Calculated properties

Formula; Space group; System; Functional; Remark; Result; experimental value
Cd2Hg2Zn2Se3S3; Pm; 1 + 1 superlattice; Stillinger-Weber (force field); -; "polycrystalline shear modulus in the Voigt-Reuss-Hill approximation 30.02 GPa; VRH-averaged elastic modulus E 78.23 GPa"; -
WO2; -; sheet, two layers, turned 180°, O over W; rev-vdW-DF2; -; bilayer E_bind per unit area 0.297 J m⁻²; -
Y2InN3; Immm; -; DFT-PBE; -; volume per atom 14.2 Å³/atom; -
Sb2 Sn1 Te4; -; freestanding sheet; DFT (LDA); -; computed min. direct gap 0.744 eV; -
Au1 Ge1 Y1; P6₃mc; -; PET-OMat-S (machine-learned potential); -; E_form -0.85 eV/atom; -
Mg6 O4 S1 Se1; P3̄m1; periodic 1/1 multilayer; DFT-PBEsol; -; E_form -2.06 eV/atom; -
Se2 Ti1; -; freestanding sheet, bilayer, parallel stacking, Se over Ti; DFT-PBE; doubtful; valence band maximum below the vacuum level 5.98 eV; -
cubic CsSnBr₃; -; -; DFT-r2SCAN; -; volume per atom 39.4 Å³/atom; -
GeBiSbTe4; -; sheet; rev-vdW-DF2; doubtful; electron affinity 4.99 eV; -
CuAlO2; P3m1; -; MACE-MPA-0 (machine-learned potential); -; volume per atom 11.7 Å³/atom; CuAlO2 (R-3m): volume 10.04 Å³/atom (diffraction)
Sb2Se2Te; -; sheet, two layers, parallel, Se over Se; r²SCAN+D3(BJ); -; bilayer E_bind per unit area 0.189 J m⁻²; -
rock-salt ZrN; Fm-3m; -; SevenNet-l3i5 (machine-learned potential); -; volume per atom 12.3 Å³/atom; volume 11.99 Å³/atom (diffraction)
AlGaAs2; P3m1; 1 + 1 superlattice; DFT-PBEsol; -; "polycrystalline shear modulus in the Voigt-Reuss-Hill approximation 39.26 GPa; VRH-averaged elastic modulus E 99.58 GPa"; -
ordered HfMo₀.₅W₀.₅N₂; P6̄m2; periodic 1/1 multilayer; PET-MAD-S 1.6 (machine-learned potential); -; "elastic constant C44 161.2 GPa; ν_VRH 0.240; longitudinal wave velocity of the polycrystalline aggregate 5.922 km/s; aggregate shear-wave velocity V_S 3.463 km/s; Debye temperature (elastic) 520.3 K"; -
low-cristobalite AlPO₄; C222₁; -; DFT (LDA); -; electron effective mass m* 0.54 m_0; -
ordered TiZrSi₀.₅Ge₀.₅; Amm2; periodic 1/1 multilayer; PET-OMAD-S (machine-learned potential); -; bulk modulus B_0 119 GPa; -
ordered Ga₀.₇₅Al₀.₂₅Sb; Amm2; -; DFT-PBE; doubtful: it includes the strain energy of another functional's geometry; E_form -0.16 eV/atom; -
As1 I2 S2 Sb1; Pmc2₁; periodic 2/2 multilayer; r²SCAN+D3(BJ); doubtful; hole effective mass (harmonic mean over directions) 0.613 m_0; -
Hg2 Nb3 Zr3; R3̄; periodic 2/2 multilayer; SevenNet-0 (machine-learned potential); -; "polycrystalline shear modulus in the Voigt-Reuss-Hill approximation 18.57 GPa; VRH-averaged elastic modulus E 52.75 GPa; ν_VRH 0.420; longitudinal wave velocity of the polycrystalline aggregate 3.725 km/s; aggregate shear-wave velocity V_S 1.384 km/s; Debye temperature (elastic) 171.1 K"; -
S2 Sn1; -; freestanding sheet, bilayer, parallel stacking, S over Sn; DFT (LDA); -; valence band maximum below the vacuum level 6.85 eV; -
ordered Cd₀.₅Hg₀.₅O; P4/mmm; periodic 3/3 multilayer; PET-OMat-S (machine-learned potential); -; volume per atom 14.4 Å³/atom; Cd0.5Hg0.5O (C2/m): volume 15.04 Å³/atom (diffraction)
Pt1 Se2; -; freestanding sheet; r²SCAN+rVV10; -; valence band maximum below the vacuum level 5.95 eV; -
ordered In₀.₇₅Al₀.₂₅As₀.₅P₀.₅; Amm2; periodic 1/1 multilayer; MACE-MPA-0+D3(BJ) (machine-learned potential); -; volume per atom 25.6 Å³/atom; -
ordered Al₀.₅In₀.₅BN₂; P3m1; periodic 3/3 multilayer; DFT-PBEsol; -; mean density of states in a window of roughly ±0.4 eV centred on E_F 0.047 states/eV per atom; -
Pb1 S1 Sn1 Te1; R3m; -; optB88-vdW; -; E_form -0.50 eV/atom; -
Re3 W1; P6̄m2; -; WC; -; mean density of states in a window of roughly ±0.4 eV centred on E_F 0.965 states/eV per atom; -
In1 Te1; -; freestanding sheet, bilayer, 0° twist, Te at the hollow site; PBE+D3(BJ); -; "a-axis lattice constant 4.312 Å; avg. NN distance r_NN 2.823 Å; vertical distance between the top and bottom atoms 14.29 Å; centre-to-centre interlayer spacing 8.694 Å"; -
ordered Hf₁.₅Zr₁.₅CN; R3̄; periodic 2/2 multilayer; DFT-PBEsol; -; E_form -1.16 eV/atom; -
S1 Se1 Zr1; -; freestanding sheet, 2L, θ = 180°, S atop S; DFT (LDA); -; electron affinity 5.48 eV; -
Bi1 Sb1 Se1 Te2; -; freestanding sheet, bilayer, 180° twist, Te on top of Se; HSE03; -; computed VBM–CBM gap 0.75 eV; -
Ga1 Se1; -; freestanding sheet, bilayer, 180° twist, Se above a hollow site; PBEsol+D3(BJ); -; bilayer E_bind per unit area 0.508 J m⁻²; -
ZrTiS4; P-3m1; -; DFT (LDA); -; volume per atom 19.1 Å³/atom; -